First-principles data

SrFeO4 (space group I41/a) by r2SCAN -> largest atomic moment 1.27 μB, magnetisation 0.00 T, lead of parallel spins over the best other order -10 meV per magnetic atom
Mn3V2O8 (space group Cmce) by r²SCAN+U (remark: the magnetic order is undecided) -> largest atomic moment 4.16 μB, magnetisation 0.38 T, lead of parallel spins over the best other order -18 meV per magnetic atom [experiment: ordered moment 3.9 μB (for Mn, 3.04 K, neutron powder diffraction)]
hcp Tm by r²SCAN+rVV10 (remark: 4f moments left out) -> largest atomic moment 0.33 μB, magnetisation 0.22 T, size of the spin polarisation at Fermi level 3 %, lead of parallel spins over the best other order 8 meV per magnetic atom [experiment: ordered moment 7 μB (hexagonal, for Tm, neutron diffraction), saturation magnetisation 2.766 T (extrapolated to 0 K)]
VTi<sub>4</sub>N<sub>4</sub> (space group I4/m, #87) by r2SCAN -> largest atomic moment 1.22 μB, magnetisation 0.17 T, size of the spin polarisation at Fermi level 36 %, lead of parallel spins over the best other order 31 meV per magnetic atom
CuMg<sub>4</sub>O<sub>10</sub>As<sub>2</sub> (space group P-1, #2) by r²SCAN+U -> largest atomic moment 0.70 μB, magnetisation 0.00 T, lead of parallel spins over the best other order -2 meV per magnetic atom
Gd<sub>6</sub>TeO<sub>12</sub> (space group R-3, #148) by r2SCAN -> largest atomic moment 6.83 μB, magnetisation 0.00 T, lead of parallel spins over the best other order -5 meV per magnetic atom
Ni<sub>3</sub>Na<sub>2</sub>O<sub>5</sub> (space group P-1, #2) by r²SCAN+U (remark: the magnetic order is undecided) -> largest atomic moment 1.59 μB, lead of parallel spins over the best other order -33 meV per magnetic atom
D019 InSc<sub>3</sub> by r2SCAN -> largest atomic moment 0.46 μB, magnetisation 0.24 T, size of the spin polarisation at Fermi level 80 %, lead of parallel spins over the best other order 12 meV per magnetic atom [experiment: ordered moment 0.051 μB (for Sc, magnetisation), saturation moment per atom 0.03 μB]
NaGd4S5 (space group Immm) by r2SCAN -> largest atomic moment 7.04 μB, magnetisation 0.00 T, size of the spin polarisation at Fermi level 0.00 %, lead of parallel spins over the best other order -36 meV per magnetic atom
Ru<sub>3</sub>Ba<sub>2</sub>O<sub>8</sub> (space group C2/m, #12) by r2SCAN -> largest atomic moment 1.01 μB, magnetisation 0.00 T
Cu<sub>3</sub>PdLa<sub>4</sub> (space group Pmm2, #25) by r2SCAN (remark: the magnetic order is undecided) -> largest atomic moment 0.06 μB, magnetisation 0.02 T, size of the spin polarisation at Fermi level 1 %
Co<sub>7</sub>Mn<sub>2</sub>Tb<sub>3</sub> (space group R-3m, #166) by r2SCAN (remark: 4f moments left out) -> largest atomic moment 3.38 μB, magnetisation 0.99 T, size of the spin polarisation at Fermi level 56 %, lead of parallel spins over the best other order 59 meV per magnetic atom
CuAg<sub>6</sub>F<sub>12</sub> (space group R-3, #148) by r2SCAN (remark: the magnetic order is undecided) -> largest atomic moment 1.06 μB, magnetisation 0.04 T, size of the spin polarisation at Fermi level 100 %, lead of parallel spins over the best other order 0.0 meV per magnetic atom
α-MnTe (space group P63/mmc) by r2SCAN -> largest atomic moment 4.38 μB, magnetisation 0.00 T, lead of parallel spins over the best other order -151 meV per magnetic atom [experiment: ordered moment 5 μB (NiAs type, for Mn)]
InAgTi<sub>4</sub> (space group P4/mmm, #123) by r2SCAN (remark: the magnetic order is undecided) -> largest atomic moment 0.08 μB, magnetisation 0.01 T, size of the spin polarisation at Fermi level 21 %, lead of parallel spins over the best other order 0.0 meV per magnetic atom
La3GaGe3 (space group Imm2) by r2SCAN -> largest atomic moment 0.14 μB, magnetisation 0.06 T, size of the spin polarisation at Fermi level 8 %
alpha-MoMnO<sub>4</sub> by r²SCAN+U+rVV10 -> largest atomic moment 4.15 μB, magnetisation 0.00 T, lead of parallel spins over the best other order -5 meV per magnetic atom
Ruddlesden-Popper Fe<sub>3</sub>Sr<sub>4</sub>O<sub>10</sub> by r²SCAN+U (remark: the magnetic order is undecided) -> largest atomic moment 3.56 μB, magnetisation 0.68 T, size of the spin polarisation at Fermi level 100 %, lead of parallel spins over the best other order 1 meV per magnetic atom
Cu5O2(AsO4)2 (space group P-1) by r²SCAN+U -> largest atomic moment 0.70 μB, magnetisation 0.00 T, lead of parallel spins over the best other order -12 meV per magnetic atom
Bi<sub>2</sub>MnSc<sub>6</sub> (space group P-62m, #189) by r2SCAN -> largest atomic moment 3.51 μB, magnetisation 0.07 T, size of the spin polarisation at Fermi level 14 %, lead of parallel spins over the best other order 59 meV per magnetic atom
Mn<sub>3</sub>TaHf<sub>2</sub> (space group P-3m1, #164) by r2SCAN -> largest atomic moment 0.91 μB, magnetisation 0.18 T, size of the spin polarisation at Fermi level 74 %, lead of parallel spins over the best other order 9 meV per magnetic atom
HfNi12Zn3 (space group P4/mmm) by r2SCAN (remark: the magnetic order is undecided) -> largest atomic moment 0.58 μB, magnetisation 0.28 T, size of the spin polarisation at Fermi level 66 %, lead of parallel spins over the best other order 1 meV per magnetic atom
GaFeGe (space group Fddd, #70) by r2SCAN -> largest atomic moment 2.09 μB, magnetisation 0.52 T, size of the spin polarisation at Fermi level 18 %, lead of parallel spins over the best other order 8 meV per magnetic atom
CaPd2O4 (space group I41/a) by r2SCAN -> largest atomic moment 0.31 μB, magnetisation 0.19 T, size of the spin polarisation at Fermi level 49 %, lead of parallel spins over the best other order 11 meV per magnetic atom